Simulation summary

LAK run on SrLa₂TiO₆ in R-3, rhombohedral finished: theoretical E_gap = 3.71 eV
HSE06 run on Cu2InGaS4 in I-42m, at 1.5 GPa finished: theoretical E_g^dir = 1.560 eV, hole eff. mass (directional harmonic avg.) = 0.436 mₑ
r2SCAN+D3(BJ) run on C₄H₆AuF₆N₂P in Pa-3, cubic, uniaxial strain ∥ [110]: +1% (remark: doubtful) finished: hole eff. mass (directional harmonic avg.) = 5.020 mₑ
HSE06+D3 run on PtS₂ in R-3m, rhombohedral, at a pressure of 2 GPa finished: theoretical E_g^dir = 2.103 eV
vdW-DF2 run on InB₂N₃ in P6₃/m, hexagonal (remark: doubtful: it relaxed to a cell whose proportions differ from the given one's by over 8%) finished: volume = 12.4 A^3/atom
r2SCAN+D3(BJ) run on Cu4CdHgCl8 in Amm2 finished: CBM effective mass = 0.35 mₑ
PBEsol run on Cu₂O in Fm-3m, cubic finished: electronic DOS in a window of about ±0.2 eV centered on the Fermi energy = 1.407 states/eV per atom, ⟨v_F⟩ = 1.111 10⁵ m/s
rev-vdW-DF2 run on ordered VS₀.₂₅Se₁.₅Te₀.₂₅ in Cm, monoclinic finished: formation energy = -0.70 eV/atom
r²SCAN run on Lu₂O₃ in Cmcm, orthorhombic, -1% (010) biaxial strain finished: theoretical E_g^dir = 3.032 eV; vs measured: unstrained Lu2O3 (Ia-3): band gap = 5.5 eV (optical edge)
r2SCAN+D3(BJ) run on C₁₀H₁₆N₄O₄ in P2₁/c, monoclinic, at a pressure of 1 GPa finished: lowest zone-centre optic mode frequency (negative when imaginary) = 24.24 cm^-1
DD-RSH-CAM run on LiCoC4O4 in P-43m, at 6 GPa finished: theoretical E_g^dir = 7.488 eV
r²SCAN run on Cs2Ag2HfSe4 in C222 finished: shear sound speed (polycrystalline) = 1.512 km/s, Θ_D (elastic) = 157.3 K
LDA (VWN) run on WSb2 in Pa-3 finished: electronic DOS in a window of about ±0.4 eV centered on the Fermi energy = 1.455 states/eV per atom
GFN1-xTB (tight binding) run on ordered Ge₀.₁₂₅Si₀.₈₇₅ in P-4m2, tetragonal finished: VRH shear modulus G = 44.32 GPa, isotropic Young's modulus in the Voigt–Reuss–Hill (VRH) scheme = 112.9 GPa, elastic constant C11 = 149.2 GPa, elastic constant C12 = 39.05 GPa, elastic constant C13 = 61.62 GPa
PET-MAD-S 1.6 (machine-learned potential) run on K₃Zn₂F₇ in I4/mmm, tetragonal finished: formation energy = -2.89 eV/atom
HISS run on Lu₂Br₅ in P2₁/m, monoclinic, uniaxial strain ∥ [010]: +1.5% (remark: doubtful: the average over energy may be far from the value at the Fermi level itself, and can even change the other way) finished: electronic DOS in a window of about ±0.4 eV centered on the Fermi energy = 0.353 states/eV per atom